Compound, Symmetry, Case, Functional, Result, experimental value
B4C36Sc15Zr21, #99, -, r²SCAN, calculated energy gap 0.00 eV, -
O2Sr, #139, (001) surface plane, band alignment in G0W0 (on r²SCAN's bands), "E_vac − E_VBM (G0W0, lowest-energy surface) 6.77 eV; E_vac − E_CBM (G_0W_0) 0.86 eV", -
Ba2BiO6Sc, #225, -, PBEsol, modulus of rigidity (G) 85 GPa; modulus of elasticity 212 GPa, -
SiO2, C2, -, r²SCAN+rVV10, modulus of rigidity (G) 29 GPa; modulus of elasticity 54 GPa, "SiO2 (amorphous): Young's modulus 70 GPa (293 K); SiO2 (quartz, P3121): shear modulus 29.47 GPa (single crystal, effective shear modulus of the quartz crystal microbalance plate, not an isotropic average)"
Al2B2Fe, #127, -, r²SCAN, modulus of rigidity (G) 136 GPa; modulus of elasticity 332 GPa, -
Al4Cu3PS6, #146, -, HSE06, calculated energy gap 2.96 eV, -
ScHf3TiMoN6, C2, -, r²SCAN, modulus of rigidity (G) 144 GPa; modulus of elasticity 365 GPa, -
Ir3Ta2Zn2, #139, -, r²SCAN, E_form -0.51 eV atom⁻¹, -
O5Ti3, #12, -, r²SCAN+U, modulus of rigidity (G) 58 GPa; modulus of elasticity 153 GPa, -
Cd2HgSe2Te, #36, -, r²SCAN+rVV10, density ρ 6.46 g cm⁻³; E_compound − E_competing phases 35 meV per atom; cohesive energy (E_coh) 2.39 eV atom⁻¹, -
IrMo3, #223, -, PBEsol, density ρ 13.23 g cm⁻³; E_compound − E_competing phases 71 meV per atom; DOS at the Fermi level 1.22 per eV per atom, -
Ni3Sn4, #12, -, r²SCAN, modulus of rigidity (G) 55 GPa; modulus of elasticity 143 GPa, "shear modulus 45 GPa, Young's modulus 135.3 GPa (nanoindentation)"
Al4CCsTe6Y, #216, -, r²SCAN+rVV10, V/N 29.8 Å³/atom, -
Ru3PtAl4, Pmmm, (112) surface, r²SCAN, work function φ 4.80 eV, -
TiO2, P-3m1, -, r²SCAN, V/N 12.2 Å³/atom, TiO2 (P42/mnm): volume 10.41 Å³/atom (diffraction)
Ge5Sc2SeZr, #59, (001) surface plane, r²SCAN, surface energy 0.41 J/m^2, -